Computed values

compound	symmetry	system	experiment	theory	calculated minimum direct band gap [eV]
tetragonal BeZnSe$_{2}$ (beryllium zinc selenide)	P-4m2, tetragonal	uniaxial strain ∥ [001]: +2%, transverse dimensions constant	-	SOGGA	2.255
CsKLi2ZrSe4	P2	-2% uniaxial strain along [100]	-	GLLB-SC	4.299
rhombohedral Zr$_{2}$Pt$_{2}$GePb	R3m, rhombohedral	-	-	TASK	1.652
monoclinic La$_{2}$Al$_{2}$TeSe$_{3}$	Pm, monoclinic	in the La$_{2}$Ga$_{2}$TeSe$_{3}$ lattice	-	TPSSh	1.149
monoclinic YSc$_{3}$Al$_{2}$N$_{6}$ (yttrium scandium aluminum nitride)	P2/m, monoclinic	-	-	hybrid DFT (HSE06)	1.391
tetragonal cesium niobate	P4mm, tetragonal	in the TlNbO$_{3}$ lattice	-	CAM-B3LYP	7.267
marcasite-type iron diselenide	-	-	-	DFT-LDA	0.906
CdBe7S5Se3	P3m1	+1% biaxial strain in the (0001) plane	-	v2-sregTM	2.288
rhombohedral Se	R-3	-	Se (P3221): smallest direct gap 1.95 eV (at an unstated temperature)	HSE06+D3	2.638
orthorhombic ZnPInS$_{4}$	Imma, orthorhombic	-	-	DD-r²SCANH	1.775
orthorhombic GaAl$_{4}$As$_{4}$Sb	Imm2, orthorhombic	-	-	HSE12	2.083
orthorhombic PbCd$_{3}$Se$_{2}$Te$_{2}$	Amm2, orthorhombic	-	-	AK13	2.221